At the vdW-DF-cx level, monoclinic NbO5Ta3 in Cm shows a computed band gap of 0.0 eV. According to PBEsol, Ta2Pt9Ni in P4/mmm has a computed band gap of 0.0 eV. According to HSE12, tetragonal Co3Fe2NiPt2 in I-4m2 has a computed band gap of 0.0 eV. According to AM05, NpRh2Ge2 in I4/mmm has a computed band gap of 0.0 eV. According to HSEsol, BeMg2SeTe2 in Imm2 (+1.2% biaxial strain in the (010) plane) has a computed band gap of 2.5 eV. At the HSE06 level, orthorhombic Fe7Ni5 in Pmm2 shows a computed band gap of 0.0 eV. According to LDA, rhombohedral AsF3O4Sn3 in R3 has a computed band gap of 3.5 eV. At the HSE06 level, Sn3Ge12Si in R3m shows a computed band gap of 0.0 eV. According to r²SCAN, orthorhombic CuSn2Te3 in Immm (+3.6% [100] uniaxial strain, lateral dimensions fixed) has a computed band gap of 0.0 eV. At the PBEsol+DMFT level, VFeNi2 in P4/mmm (-0.5% biaxial strain in the (001) plane) shows a computed band gap of 0.0 eV. At the LDA level, D03 AlFe3 (uniaxial strain ε = +0.75% along [110]) shows a computed band gap of 0.0 eV. Experimentally, unstrained AlFe3 (Fm-3m) has a band gap of 0 eV (metallic, no gap). At the vdW-DF level, monoclinic CuSb3Sn2 in Cm ((001) plane strained biaxially by +1%, remaining dimensions unchanged) shows a computed band gap of 0.0 eV. At the HSE06 level, cubic GaPd3 in Pm-3m shows a computed band gap of 0.0 eV. According to LDA, cubic Co2InZr in Fm-3m has a computed band gap of 0.0 eV. At the M11 level, In3Ga2BSb6 in P3m1 (remark: doubtful) shows a computed band gap of 2.6 eV. According to optB88-vdW, rhombohedral BGaZr2 in R-3m has a computed band gap of 0.0 eV. At the GLLB-SC level, rhombohedral AuBr6Ta in R-3 (at 2 GPa) shows a computed band gap of 1.6 eV. At the M08-SO level, monoclinic AsInS in C2/m (at the lattice parameters of InSbS) shows a computed band gap of 2.9 eV. According to SCAN+rVV10, cubic Co4FeTa in F-43m has a computed band gap of 0.0 eV. At the PBEsol+DMFT level, SrCaCu2O4 in I4/mmm shows a computed band gap of 0.0 eV. At the SCAN0 level, Ba6SnO8 in Fm-3m (-3% biaxial strain in the (001) plane) shows a computed band gap of 3.6 eV. At the BLYP level, orthorhombic CuLiS in Cmcm shows a computed band gap of 1.3 eV. Experiment gives CuLiS (phase not stated) an optical gap of 2.0 eV (assuming indirect transition, sputtered film, optical transmission and reflection). According to HSE06, orthorhombic Al2CdCo4Mn in Pmmm (at the lattice parameters of MnCo4Al2In) has a computed band gap of 0.0 eV. At the PBEsol+D3 level, monoclinic ordered BiSbSe0.5Te2.5 in Cm (applied [100]–[010] shear of +4.5%) shows a computed band gap of 0.2 eV. According to optB88-vdW, rhombohedral AlMoO2 in R-3m (at 16 GPa) has a computed band gap of 0.0 eV. According to HSEsol, tetragonal AsLaO4 in I41/amd (ε_biax = -2% in the (001) plane) has a computed band gap of 6.0 eV. According to HSE06, hexagonal BaSe3Ti (uniaxial strain ε = -2% along [0001]) has a computed band gap of 0.0 eV. When unstrained BaSe3Ti (P63/mmc) is measured, the band gap is 0.2 eV (polarised FTIR transmission). According to PBEsol, rhombohedral Ba2BiO6Ta (at 6 GPa) has a computed band gap of 2.3 eV. When Ba2BiO6Ta (R-3) is measured, the band gap is 3.2 eV (film, 40 nm, optical absorption). According to rev-vdW-DF2, Mo2VS3Se3 in Cm has a computed band gap of 0.0 eV. At the HSE06 level, trigonal Al5AsGaP5 in P3m1 ((0001) plane strained biaxially by -3.6%, remaining dimensions unchanged) shows a computed band gap of 1.5 eV. According to SCAN+rVV10, tetragonal AlAu4Zn2 in I4/mmm has a computed band gap of 0.0 eV. At the MVS level, cubic IrMn7 in Fm-3m shows a computed band gap of 0.0 eV.